DFT results

Within revPBE, a 2D sheet of tungsten disulfide (+2% biaxial strain in its plane) is found to have an IP of 5.5 eV.
Within MACE-MPA-0 (machine-learned potential), orthorhombic WTiC in #33 (+0.75% biaxial strain in the (001) plane) is found to have a mean atomic volume of 13 A^3/atom.
In the lab, ScMn6Ge6 (P6/mmm) shows a volume of 14.33 Å³/atom (diffraction). hexagonal ScMn₆Ge₆ in #191 was studied in MACE-MPA-0 (machine-learned potential), where its mean atomic volume equals 14 A^3/atom.
Within rSCAN, hexagonal V₂NbN₃ in #174 (+2.25% biaxial strain in the (0001) plane, other dimensions held) is found to have a density of states within about 0.2 eV of the Fermi energy of 0.265 states/eV per atom, a ΔE vs. the undeformed cell of 21.93 meV atom⁻¹ and an average in-plane stress (σ_xx + σ_yy)/2 (tensile > 0) of 15.32 GPa.